Calculated properties

Ge3O8Si (space group C2), O(i)×, 24 atoms/cell by MS2 -> calculated maximum gap around the Fermi energy 3.502 eV, calculated HOMO-LUMO gap 3.502 eV
AlBNP (space group P-6m2) by r²SCAN+rVV10 -> calculated maximum gap around the Fermi energy 0.787 eV, calculated HOMO-LUMO gap 0.787 eV
CsYO2 (cesium yttrium oxide) (space group P6_3/mmc) by HSE06@PBE -> calculated maximum gap around the Fermi energy 4.434 eV, calculated HOMO-LUMO gap 4.434 eV
Ge3N8Si3 (space group P-6), O(i)×, 28 atoms/cell by optB86b-vdW -> calculated maximum gap around the Fermi energy 3.101 eV, calculated HOMO-LUMO gap 3.101 eV
moissanite-6H (CSi), Bi(Si) (site 1 of 3), 1/24 substitution by RPBE -> calculated maximum gap around the Fermi energy 1.504 eV, calculated HOMO-LUMO gap 0.000 eV; vs experiment: undoped CSi (α (mainly 6H), P63mc): band gap 2.86 eV (298 K)
SSeSn (space group P3m1), Sn(i)×, 36 atoms/cell by PBE+D3(BJ) -> calculated maximum gap around the Fermi energy 0.279 eV, calculated HOMO-LUMO gap 0.000 eV; vs experiment: SSeSn (alloy, P-3m1): band gap 1.59 eV (nanostructure, diffuse reflectance)
ScCu2InO4 (space group P-3m1), neutral Cu-on-In antisite, under -1% of biaxial strain in the (0001) plane, 32-atom cell by LDA -> calculated maximum gap around the Fermi energy 0.819 eV, calculated HOMO-LUMO gap 0.000 eV
AlPO4 (space group I-4), Ge substituting for Al, 1 in 5 by r²SCANh -> calculated maximum gap around the Fermi energy 3.679 eV, calculated HOMO-LUMO gap 1.625 eV, total magnetization of the cell 1 Bohr magnetons, largest atomic spin magnetic moment 0.189 Bohr magnetons; vs experiment: undoped AlPO4 (phase not stated): optical gap 8.1 eV
InGa6AlN8 (indium gallium aluminum nitride) (space group Pm), C(N) (site 6 of 8), dopant: C, 12.5% by HSE06 (remark: doubtful) -> calculated maximum gap around the Fermi energy 1.185 eV, total magnetization of the cell 0.167 Bohr magnetons, largest atomic spin magnetic moment 0.046 Bohr magnetons
Ga4Al2P5As (space group Pmm2), Cd substituting for Ga (site 1 of 4), 25% Cd by PBE+D3(BJ) -> calculated maximum gap around the Fermi energy 1.119 eV, calculated HOMO-LUMO gap 0.000 eV
AlGaN2 (aluminum gallium nitride) (space group P3m1), N(Al)×, 36 atoms/cell by HSE06@PBE -> calculated maximum gap around the Fermi energy 2.072 eV, calculated HOMO-LUMO gap 2.072 eV
wurtzite AlN (space group P63mc), C substituting for N, 5.56% C by HSE06@PBE -> calculated maximum gap around the Fermi energy 3.511 eV, total magnetization of the cell 1 Bohr magnetons, largest atomic spin magnetic moment 0.177 Bohr magnetons; vs experiment: undoped AlN (2H, P63mc): band gap 6.2 eV (direct)
Ga3GeInO8 (space group P1), V(O)× (site 2 of 8), 26 atoms/cell by LDA -> calculated maximum gap around the Fermi energy 1.952 eV, calculated HOMO-LUMO gap 1.952 eV
Bi3Se2Te (space group P3m1), Se(Bi)× (site 6 of 6), 36 atoms/cell by r²SCAN+D4 -> calculated maximum gap around the Fermi energy 0.329 eV, calculated HOMO-LUMO gap 0.000 eV
InGaAl4As6 (indium gallium aluminum arsenide) (space group P2), V(As)× (next to 2 Al, 1 Ga and 1 In), 24 atoms/cell by r²SCAN -> calculated maximum gap around the Fermi energy 0.437 eV, calculated HOMO-LUMO gap 0.000 eV
BiSScTe2, 2D sheet by rVV10+U -> calculated maximum gap around the Fermi energy 0.815 eV, calculated HOMO-LUMO gap 0.815 eV